monoclinic SnCoNa2O4 (P2/m) by MACE-MPA-0 (machine-learned potential) => bulk modulus 93 GPa
rhombohedral Al2AsSb (R3m), +3% uniaxial strain along [0001] by r2SCAN => lattice constant a 4.168 Å, lattice constant c 21.21 Å, density 3.912 g/cm³, mean distance to the nearest neighbour 2.543 Å, shortest distance from Sb to its first shell of neighbours 2.625 Å, longest distance from Sb to its first shell of neighbours 2.718 Å
monoclinic In4Al3P6Bi (Cm) by PBEsol => bulk modulus 68 GPa
trigonal LaMg2As2 (P-3m1) by r2SCAN => bulk modulus 67 GPa
rhombohedral AuRbF6 (R-3) by BEEF-vdW (remark: doubtful) => mean electron effective mass 5.43 electron masses
trigonal Al9CuAg2 (P-3m1) by EAM (force field) => bulk modulus 102 GPa
monoclinic Ga2Ag2S3Te (C2) by revPBE0 => volume 24.3 Å³ per atom
orthorhombic AuK (Cmcm) by PBEsol => formation energy -0.17 eV per atom
orthorhombic KO2Cl (Cmcm) by r2SCAN => volume 17.8 Å³ per atom [expt.: volume = 18.07 Å³/atom (293 K, diffraction)]
trigonal VInCaF6 (P312), -2.25% uniaxial strain along [0001] by WC => net magnetic moment 0.22 μB per atom
hexagonal Cd2Sc (P6/mmm) by HSE06 => lowest optical phonon at the zone centre (negative if imaginary) 60.01 cm⁻¹
Ca2Ga2Se5 (P-3m1) by r2SCAN+D3(BJ) => hole mass (harmonic mean over directions) 0.524 m_e